Calculated properties

compound, symmetry, system, method, remark, result, measured
Co10FeNi, Pmm2, at 5 GPa, DFT-HSE06, doubtful: the cell isn't fully relaxed, electronic density of states near the Fermi level (within about 0.4 eV) 0.313 states/eV per atom; near-EF spin polarization -29.92 %; highest spin magnetic moment among all atomic sites 3.262 μ_B, -
Sb2W, Pa-3, -, DFT-r2SCAN, -, theoretical density 9.509 g/cm³; mean NN distance 2.755 angstrom; unit-cell edge length a 6.683 angstrom; shortest W nearest-neighbor distance 2.755 angstrom, -
In3NaSb2Te2, P-4m2, -, DFT-r2SCAN, -, formation energy from the elements -0.48 eV per atom, -
AsGaIn5N5, Cm, -, GFN1-xTB (tight binding), -, V/N 17.7 Å³/atom, -
Pt2S3Se3V, Cm, -, rev-vdW-DF2, -, formation energy from the elements -0.51 eV per atom, -
La6CuAuAl6Si4, P-62m, -, vdW-DF-cx, -, electronic density of states near the Fermi level (within about 0.4 eV) 0.469 states/eV per atom, -
Ag7AuIn2Sb, Cm, -, DFT-r2SCAN, -, electronic density of states near the Fermi level (within about 0.4 eV) 0.286 states/eV per atom, -
AlLaO6ScY, R3, "-1.5% uniaxial strain along [11-20], other dimensions held", r2SCAN+rVV10, -, strain-induced change in total energy 2.986 meV per atom; longitudinal stress in uniaxial tension (+) or compression (−) -4.791 GPa, -
LaNbO4, I41/amd, -, DD-r2SCANH, -, calculated VBM–CBM gap 6.81 eV, "LaNbO4 (monoclinic fergusonite, C2/c): band gap = 4.35 eV (powder, UV-vis diffuse reflectance)"
Hg3Mg2S4Se, Imm2, -, DFT-HSE06, -, calculated minimum direct band gap 1.524 eV, -
NiPtRh4, Pm, -, DFT-r2SCAN, -, magnetization M 0.83 Bohr magnetons per atom, -
CoCsO4Rb2, I-4m2, -, DFT-PBEsol, -, calculated VBM–CBM gap 0.37 eV, -
BCo6Ge2, P-62m, -, DFT-r2SCAN, doubtful, V/N 10.6 Å³/atom, -
C20H28Br2O4, P21/c, -, HSE06+D3, -, unit-cell edge length a 7.065 angstrom; b-axis lattice constant 14.04 angstrom; c-axis lattice parameter 11.13 angstrom; theoretical density 1.579 g/cm³; mean NN distance 1.191 angstrom; conventional-cell β 110.3 degrees, -
HInS, Pm, -2% uniaxial strain along [001], DFT (LDA), -, electron band mass 0.29 m₀, -
MnFe3N4, P-43m, -, DFT-r2SCAN, -, electronic density of states near the Fermi level (within about 0.2 eV) 0.598 states/eV per atom; near-EF spin polarization -2.68 %; highest spin magnetic moment among all atomic sites 2.891 μ_B, -
Bi3Se3O, P63/m, -, DFT-r2SCAN, -, formation energy from the elements -0.53 eV per atom, -
In11Ti5, P4mm, -, DFT-PBEsol, -, V/N 19.9 Å³/atom, -
Cl6RhSr, R-3m, -, DFT-PBEsol, -, V/N 26.5 Å³/atom, -
stannite-type Cu2HgSnTe4, -, +1.2% uniaxial strain along [001], DFT-r2SCAN, -, V/N 30.4 Å³/atom, -
GaS, R-3m, +2.4% uniaxial strain along [11-20], HSE06+D3, -, calculated VBM–CBM gap 2.32 eV, "GaS (3-layer polytype, R-3m): band gap = 2.55 eV (film, room-temperature photoluminescence)"
As4S3Te3, -, "freestanding sheet, +1.5% biaxial strain in its plane", DFT (LDA), -, electron band mass 0.11 m₀, -
BeHg3S4, P-43m, at 2 GPa, DFT-r2SCAN, -, V/N 22.0 Å³/atom, -
Cu2SnTe3, Cmc21, -, PET-MAD-S 1.6 (machine-learned potential), -, isotropic shear modulus μ (Hill approximation) 18.61 GPa; Hill Young's modulus EH 49.57 GPa; Hill-averaged Poisson ratio 0.332; longitudinal wave velocity of the polycrystalline aggregate 3.501 km/s; S-wave velocity of the polycrystalline material 1.756 km/s; elastic Debye temperature θD 191.2 K, -
AlHf5Rh4, P4/mmm, -, DFT-r2SCAN, -, formation energy from the elements -0.77 eV per atom, -
NiPSbZr2, P63/mmc, +1.2% biaxial strain in the (0001) plane, DFT-r2SCAN, -, V/N 18.6 Å³/atom, -
IrO6Sr2Zr, C2/m, -, DFT-HSE06, -, magnetization M 0.10 Bohr magnetons per atom, -
Al2Co3Cu, P3m1, at 6 GPa, PBEsol+DMFT, -, largest screened d-shell local moment in the paramagnetic phase 0.508 μ_B; largest instantaneous d-shell magnetic moment 1.497 μ_B; mass enhancement m*/m 1.761, -
CuNi, Pm-3m, -, DFT-r2SCAN, doubtful: the cell is unstable against strain in DFT, C11 173.9 GPa; C12 199.4 GPa; C44 128.5 GPa, -
Mo2NbO6Ti, R3, at 2.5 GPa, DFT-HSE06, -, magnetization M 0.30 Bohr magnetons per atom, -
BCCu2In2Rh4, I4/mmm, +2.25% shear strain between [110] and [001], DFT-r2SCAN, -, electronic density of states near the Fermi level (within about 0.2 eV) 0.304 states/eV per atom; strain-induced change in total energy 0.553 meV per atom; shear stress τ 0.620 GPa, -
Co2BiSbO8, Immm, -, DFT-PBEsol, without LO-TO splitting, maximum zone-center phonon frequency (no LO-TO splitting) 700 cm-1, -